Simulation summary

Crystal & Symmetry & Theory & Mean atomic volume [A^3/atom] & observed \\
\hline
Pd3LiH4 & Cccm & DFT (r2SCAN) & 8.5 & - \\
SnIn2ZnP4 & I-42m & DFT (r2SCAN) & 24.2 & - \\
PbBa2SbO6 & C2/m & DFT (r2SCAN) & 15.5 & - \\
AlGa2ZnLaP4O & P3m1 & DFT-PBEsol & 19.5 & - \\
PtNiS2Br2 & P-3m1 & r2SCAN+rVV10 & 21.2 & - \\
Y6LuSbSe7 & F-43m & DFT (r2SCAN) & 26.2 & - \\
RhCuSi & Pnma & DFT (r2SCAN) & 12.4 & - \\
AgGeSbO5 & Pna2_1 & DFT (r2SCAN) & 14.1 & - \\
ordered Hf1.5Zr0.5NbAl & Pmmm & DFT (r2SCAN) & 19.4 & - \\
LaSbS3 & P2_1/c & r2SCANh & 25.4 & - \\
InMg2B2 & P-6m2 & DFT (r2SCAN) & 14.4 & - \\
Bi2Sb & Pmma & r2SCAN+rVV10 & 33.7 & - \\
HfTiTaNbCN3 & Pmmm & DFT (r2SCAN) & 10.8 & - \\
In3Ni2Sc3 & P-62m & DFT (r2SCAN) & 18.9 & - \\
Ca6La6ScAl12Hf6SbO48 & R-3 & r2SCANh & 12.6 & - \\
ordered Hf2BeGe0.5Si0.5Te & Pmm2 & r2SCAN+rVV10 & 19.0 & - \\
LiSiP3 & P-421m & hybrid DFT (HSE06) & 18.9 & - \\
ZnBe4Te5 & I-4m2 & r2SCAN+rVV10 & 23.5 & - \\
ScNi & Pm-3m & r2SCAN+rVV10 & 15.4 & volume = 15.94 Å³/atom (diffraction) \\
BeHg2Te3 & Cc & DFT (r2SCAN) & 30.4 & - \\
Te4S & P3_221 & r2SCAN+rVV10 & 32.0 & - \\
BiErO4 & P2/c & DFT (r2SCAN) & 12.8 & - \\
ZrIn3Na2Te6 & R-3m & r2SCAN+rVV10 & 29.1 & - \\
ordered AuHg0.75Zn0.25 & P4/mmm & DFT (r2SCAN) & 18.6 & - \\
TaSr4O6 & I4/mcm & DFT (r2SCAN) & 15.8 & - \\
TaF3 (tantalum(III) fluoride) & Immm & r2SCAN+rVV10 & 12.3 & - \\
Fe2F5 & P-1 & r2SCAN+U & 14.7 & - \\
Tc2BaB2 & I4/mmm & DFT-PBEsol & 18.3 & - \\
rhombohedral cesium triiodogermanate & - & r2SCAN+rVV10 & 42.2 & volume = 42.79 Å³/atom (293 K, diffraction) \\
Cu2RaO4 & Fmmm & r2SCAN+U & 16.6 & - \\
MoHgAs2Se2 & P3m1 & r2SCAN+rVV10 & 23.3 & - \\
PbPoO3 & Pna2_1 & r2SCAN+rVV10 & 16.5 & - \\